1. rock-salt scandium mononitride, at a pressure of 6 GPa: r²SCAN lattice constant a 4.458 Å, density 4.420 g/cm³, mean distance to the nearest neighbour 2.229 Å, shortest distance from N to its first shell of neighbours 2.229 Å, longest distance from N to its first shell of neighbours 2.229 Å, change in volume -2.630 %; vs experiment: ScN (NaCl type, Fm-3m) at ambient pressure: density 4.34 g/cm³ (298 K); ScN (rocksalt, Fm-3m) at ambient pressure: a = 4.502 Å
2. B4 zinc(II) oxide, under biaxial strain of +1.2% in the (0001) plane: PBEsol lattice constant a 3.270 Å, lattice constant c 5.150 Å, density 5.667 g/cm³, mean distance to the nearest neighbour 1.978 Å, shortest distance from Zn to its first shell of neighbours 1.978 Å, longest distance from Zn to its first shell of neighbours 1.985 Å; vs experiment: unstrained ZnO (hexagonal, P63mc): density 5606 kg/m³ (293 K); unstrained ZnO (wurtzite, P63mc): a = 3.249, c = 5.207 Å (300 K)
3. Co2Si2Zr (I4/mmm): PBEsol lattice constant a 3.705 Å, lattice constant c 9.584 Å, density 6.698 g/cm³, mean distance to the nearest neighbour 2.350 Å, shortest distance from Co to its first shell of neighbours 2.221 Å, longest distance from Co to its first shell of neighbours 2.221 Å
4. titanium orthosilicate (TiSiO4) (I-4m2), ε_[110] = +1.2%, uniaxial: PBEsol lattice constant a 3.610 Å, lattice constant c 9.300 Å, density 3.834 g/cm³, mean distance to the nearest neighbour 1.801 Å, shortest distance from Ti to its first shell of neighbours 1.895 Å, longest distance from Ti to its first shell of neighbours 2.019 Å
5. B2 CuY: PBEsol lattice constant a 3.424 Å, density 6.309 g/cm³, mean distance to the nearest neighbour 2.965 Å; vs experiment: a = 3.476 Å
6. T2-Al2C2Mg: PBEsol lattice constant a 3.375 Å, lattice constant c 5.773 Å, density 2.983 g/cm³, mean distance to the nearest neighbour 2.101 Å; vs experiment: a = 3.377 Å
7. lanthanum aluminum germanide (LaAlGe) (I4_1md): PBEsol lattice constant a 4.309 Å, lattice constant c 14.74 Å, density 5.787 g/cm³, mean distance to the nearest neighbour 2.726 Å, shortest distance from Al to its first shell of neighbours 2.457 Å, longest distance from Al to its first shell of neighbours 2.480 Å; vs experiment: a = 4.339, c = 14.821 Å (tetragonal, ordered alpha-ThSi2 derivative, single crystal, 300 K, powder XRD)
8. zinc-blende beryllium sulphide, at a pressure of 6 GPa: PBEsol lattice constant a 4.748 Å, density 2.548 g/cm³, mean distance to the nearest neighbour 2.056 Å, shortest distance from Be to its first shell of neighbours 2.056 Å, longest distance from Be to its first shell of neighbours 2.056 Å, change in volume -5.389 %; vs experiment: BeS (ZnS type, F-43m) at ambient pressure: density 2.36 g/cm³; BeS (sphalerite, F-43m) at ambient pressure: a = 4.865 Å (298 K)
9. BiInN3Sc (I4mm): r²SCAN (remark: doubtful) lattice constant a 3.348 Å, lattice constant c 15.05 Å, mean distance from the Bi site to its 6 nearest neighbours 2.462 Å
10. AlB2-type magnesium diboride, under biaxial strain of -0.8% in the (11-20) plane: PBEsol lattice constant a 3.049 Å, lattice constant c 3.464 Å, density 2.722 g/cm³, mean distance to the nearest neighbour 1.996 Å, shortest distance from Mg to its first shell of neighbours 2.464 Å, longest distance from Mg to its first shell of neighbours 2.476 Å; vs experiment: unstrained MgB2 (hexagonal, P6/mmm): a = 3.086, c = 3.524 Å, density 2.57 g/cm³ (298 K)
11. B11 AgZr: PBEsol lattice constant a 3.449 Å, lattice constant c 6.516 Å, density 8.532 g/cm³, mean distance to the nearest neighbour 2.879 Å, shortest distance from Zr to its first shell of neighbours 2.905 Å, longest distance from Zr to its first shell of neighbours 3.458 Å; vs experiment: a = 3.468, c = 6.603 Å (diffraction)
12. D022 niobium trialuminide (I4/mmm), ε_[110] = +2%, uniaxial: PBEsol lattice constant a 3.859 Å, lattice constant c 8.541 Å, density 4.541 g/cm³, mean distance to the nearest neighbour 2.699 Å, shortest distance from Al to its first shell of neighbours 2.699 Å, longest distance from Al to its first shell of neighbours 2.878 Å; vs experiment: unstrained NbAl3 (D0_22, I4/mmm): a = 3.832, c = 8.597 Å (polycrystal, about 0.9 at.% Ni dissolved, X-ray diffraction); unstrained NbAl3 (DO22, I4/mmm): density 4.5 g/cm³ (approximate)
13. AsGa3P2 (I-4m2): PBEsol lattice constant a 3.897 Å, lattice constant c 16.52 Å, density 4.582 g/cm³, mean distance to the nearest neighbour 2.376 Å
14. alpha-beryllium sulphate, under biaxial strain of -2% in the (001) plane: PBEsol lattice constant a 4.437 Å, lattice constant c 7.009 Å, density 2.529 g/cm³, mean distance to the nearest neighbour 1.505 Å, shortest distance from Be to its first shell of neighbours 1.621 Å, longest distance from Be to its first shell of neighbours 1.621 Å; vs experiment: unstrained BeSO4 (I-4): a = 4.49, c = 6.9 Å (diffraction); unstrained BeSO4 (tetragonal, I-4): density 2.443 g/cm³ (298 K)
15. CsCl-type CaCd: PBEsol lattice constant a 3.770 Å, density 4.726 g/cm³, mean distance to the nearest neighbour 3.265 Å; vs experiment: a = 3.83 Å (bcc)
16. InBNP (R3m): PBEsol lattice constant a 3.359 Å, lattice constant c 16.87 Å, density 5.155 g/cm³, mean distance to the nearest neighbour 1.810 Å
17. Al2GaP3 (I-4m2), ε_[001] = +0.8%, uniaxial: PBEsol lattice constant a 3.854 Å, lattice constant c 16.49 Å, density 2.938 g/cm³, mean distance to the nearest neighbour 2.366 Å, shortest distance from Al to its first shell of neighbours 2.367 Å, longest distance from Al to its first shell of neighbours 2.370 Å
18. potassium fluoride (KF) (Fm-3m), at a pressure of 10 GPa: PBEsol lattice constant a 4.975 Å, density 3.133 g/cm³, mean distance to the nearest neighbour 2.488 Å, shortest distance from K to its first shell of neighbours 2.488 Å, longest distance from K to its first shell of neighbours 2.488 Å, change in volume -16.91 %; vs experiment: KF (Fm-3m) at ambient pressure: a = 5.34 Å (298 K), density 2.505 g/cm³
19. galena (lead sulphide): r²SCAN lattice constant a 5.975 Å, density 7.450 g/cm³, mean distance to the nearest neighbour 2.987 Å, shortest distance from Pb to its first shell of neighbours 2.987 Å, longest distance from Pb to its first shell of neighbours 2.987 Å; vs experiment: a = 5.97 Å (rock salt, 298 K), density 7.5 g/cm³ (300 K)
20. rutile stannic oxide (P4_2/mnm), at a pressure of 4 GPa: PBEsol lattice constant a 4.735 Å, lattice constant c 3.210 Å, density 6.955 g/cm³, mean distance to the nearest neighbour 2.050 Å, shortest distance from O to its first shell of neighbours 2.050 Å, longest distance from O to its first shell of neighbours 2.064 Å; vs experiment: SnO2 (cassiterite, P42/mnm) at ambient pressure: a = 4.73, c = 3.18 Å, density 6.99 g/cm³ (gem-quality mineral)
21. ruthenium diboride (RuB2) (Pmmn): PBEsol lattice constant a 2.852 Å, lattice constant b 4.624 Å, lattice constant c 4.022 Å, density 7.681 g/cm³, mean distance to the nearest neighbour 1.931 Å; vs experiment: a = 2.866 Å (powder XRD, on the paper's own axes), density 7.567 g/cm³ (X-ray)
22. boron nitride (BN) (Fmm2), under biaxial strain of -1% in the (010) plane: rev-vdW-DF2 lattice constant a 2.489 Å, lattice constant b 6.592 Å, lattice constant c 4.304 Å, density 2.334 g/cm³, mean distance to the nearest neighbour 1.436 Å, shortest distance from N to its first shell of neighbours 1.436 Å; vs experiment: unstrained BN (cubic, F-43m): density 3.48 g/cm³ (theoretical full density)
23. 3R-CaSi2 (R-3m), at 1 GPa: PBEsol lattice constant a 3.792 Å, lattice constant c 15.58 Å, density 2.471 g/cm³, mean distance to the nearest neighbour 2.611 Å, shortest distance from Ca to its first shell of neighbours 3.041 Å, longest distance from Ca to its first shell of neighbours 3.083 Å; vs experiment: CaSi2 (3-layer polytype, R-3m) at ambient pressure: a = 3.825, c = 15.882 Å (powder X-ray diffraction); CaSi2 (C12, R-3m) at ambient pressure: density 2.5 g/cm³
24. diamond cubic silicon: r²SCAN lattice constant a 5.440 Å, density 2.318 g/cm³, mean distance to the nearest neighbour 2.356 Å, shortest distance from Si to another atom 2.356 Å; vs experiment: a = 5.43 Å (diamond, 300 K), density 2.3 g/cm³ (298 K, rounded value)
25. CdHgSSe (P3m1): PBEsol lattice constant a 4.237 Å, lattice constant c 6.912 Å, density 6.551 g/cm³, mean distance to the nearest neighbour 2.563 Å
26. LaI (P63/mmc): PBEsol lattice constant a 3.908 Å, lattice constant c 9.456 Å, density 7.057 g/cm³, mean distance to the nearest neighbour 3.268 Å; vs experiment: a = 3.929, c = 9.712 Å (diffraction)
27. rock-salt calcium telluride, under biaxial strain of -2% in the (111) plane: PBEsol lattice constant a 6.245 Å, density 4.577 g/cm³, mean distance to the nearest neighbour 3.122 Å, shortest distance from Te to its first shell of neighbours 3.122 Å, longest distance from Te to its first shell of neighbours 3.122 Å, strain normal to the (111) plane 1.716 %; vs experiment: unstrained CaTe (B1, Fm-3m): density 4.33 g/cm³; unstrained CaTe (rocksalt, Fm-3m): a = 6.345 Å
28. Al3P2Sb (I-4m2), under biaxial strain of +0.8% in the (001) plane: PBEsol lattice constant a 4.066 Å, lattice constant c 16.90 Å, density 3.146 g/cm³, mean distance to the nearest neighbour 2.443 Å, shortest distance from Sb to its first shell of neighbours 2.610 Å, longest distance from Sb to its first shell of neighbours 2.610 Å
29. ceria (CeO2) (Fm-3m), at 6 GPa: PBEsol lattice constant a 5.346 Å, density 7.484 g/cm³, mean distance to the nearest neighbour 2.315 Å, shortest distance from Ce to its first shell of neighbours 2.315 Å, longest distance from Ce to its first shell of neighbours 2.315 Å, change in volume -2.868 %; vs experiment: CeO2 (Fm-3m) at ambient pressure: density 7.216 g/cm³ (X-ray diffraction); CeO2 (fluorite, Fm-3m) at ambient pressure: a = 5.411 Å (powder, after six TPR/OSC redox cycles, XRD)
30. Hf2Pd (I4/mmm), under biaxial strain of -1% in the (001) plane: PBEsol lattice constant a 3.226 Å, lattice constant c 10.78 Å, density 13.71 g/cm³, mean distance to the nearest neighbour 2.846 Å, shortest distance from Pd to its first shell of neighbours 2.846 Å, longest distance from Pd to its first shell of neighbours 2.846 Å; vs experiment: unstrained Hf2Pd (C11b, I4/mmm): a = 3.251, c = 11.061 Å
31. antifluorite sodium selenide (Fm-3m), at a pressure of 1 GPa: PBEsol lattice constant a 6.679 Å, density 2.785 g/cm³, mean distance to the nearest neighbour 2.892 Å, shortest distance from Na to its first shell of neighbours 2.892 Å, longest distance from Na to its first shell of neighbours 2.892 Å, change in volume -3.540 %; vs experiment: Na2Se (C1, Fm-3m) at ambient pressure: density 2.625 g/cm³; Na2Se (fluorite, Fm-3m) at ambient pressure: a = 6.81 Å (X-ray diffraction)
32. zinc-blende aluminium phosphide: PBEsol lattice constant a 5.471 Å, density 2.351 g/cm³, mean distance to the nearest neighbour 2.369 Å, shortest distance from Al to its first shell of neighbours 2.369 Å, longest distance from Al to its first shell of neighbours 2.369 Å; vs experiment: a = 5.46 Å (300 K), density 2.401 g/cm³ (zincblende)